DFT-PBEsol gives the hafnium zirconium tantalum oxide HfZrTaO<sub>6</sub> (Cmcm, No. 63) a volume of 10.5 Å³ per atom.
rev-vdW-DF2 predicts that the zirconium tin sulfide ZrSn<sub>2</sub>S<sub>6</sub> (P-3m1, No. 164) has a volume of 22.8 Å³ per atom.
As measured, LaCoGe (P4/nmm) has a volume of 20.60 Å³/atom (diffraction). DFT-PBEsol predicts that the lanthanum cobalt germanide LaCoGe (P4/nmm, No. 129) has a volume of 19.8 Å³ per atom.
r2SCAN+D3(BJ) predicts that Sn<sub>3</sub>SiS<sub>4</sub>Se<sub>4</sub> (P2/m, No. 10) (under biaxial strain of -0.75% in the (100) plane) has a volume of 23.5 Å³ per atom.
Experimentally, AgGaS2 (I-42d) has a volume of 21.30 Å³/atom (diffraction). DFT-r2SCAN gives silver thiogallate (AgGaS<sub>2</sub>) (P3m1, No. 156) a volume of 18.9 Å³ per atom.
MACE-MPA-0 (machine-learned potential) gives intermetallic TiW<sub>2</sub>CuCo<sub>8</sub> (P3m1, No. 156) a volume of 12.0 Å³ per atom.
DFT (LDA) predicts that beta-ditantalum nitride (under biaxial strain of -0.75% in the (0001) plane) has a volume of 12.7 Å³ per atom.
PET-MAD-S 1.6 (machine-learned potential) gives intermetallic CsKGa<sub>2</sub>Pb<sub>2</sub> (P4mm, No. 99) (remark: doubtful: it relaxed to a cell whose proportions differ from the given one's by over 8%) a volume of 34.9 Å³ per atom.
SevenNet-l3i5 (machine-learned potential) gives Zr<sub>8</sub>C<sub>4</sub>O (P-4m2, No. 115) a volume of 15.8 Å³ per atom.
SevenNet-l3i5 (machine-learned potential) gives Ba2Cu2PSbF2 (P4mm) a volume of 21.8 Å³ per atom.
DFT-r2SCAN predicts that CuAgGa<sub>2</sub>S<sub>3</sub>Te (Cm, No. 8) (remark: doubtful: two programs disagree under PBEsol) has a volume of 21.9 Å³ per atom.
DFT-PBEsol predicts that intermetallic YTa<sub>4</sub>Mn<sub>5</sub> (P4/mmm, No. 123) has a volume of 14.7 Å³ per atom.
DFT-PBEsol gives Mn<sub>2</sub>CrGeS<sub>6</sub> (R3, No. 146) (+1.5% uniaxial strain parallel to [0001]) a volume of 15.7 Å³ per atom.
DFT-PBEsol predicts that stannite-type Cu<sub>2</sub>CdSnTe<sub>4</sub> (under biaxial strain of +1.2% in the (110) plane) has a volume of 29.7 Å³ per atom.
DFT (LDA) gives YScZn6 (P4/mmm) a volume of 16.6 Å³ per atom.
SevenNet-l3i5 (machine-learned potential) gives AuBiOSe (P4/nmm) a volume of 19.5 Å³ per atom.